Calculated properties

[GGA-PBE] Ti2NbVO8 in Pmmm: formation energy = -2.75 eV per atom
[rSCAN] CoPt intermetallic in Imm2: density of states within about 0.2 eV of the Fermi level = 0.666 states/eV per atom, spin polarisation near the Fermi level = -61.74 %, largest spin moment on one atom = 2.083 μB [experimental value: CoPt (P4/mmm): ordered moment 1.7 μB (powder, for Co, neutron diffraction)]
[PW91] yttrium iron oxide (Y2FeO4) in I4/mmm, at a pressure of 4 GPa: density of states within about 0.2 eV of the Fermi level = 0.350 states/eV per atom
[PBE+D3(BJ)] W2Mo2S7Se in Cm (remark: doubtful): mean electron effective mass = 0.56 electron masses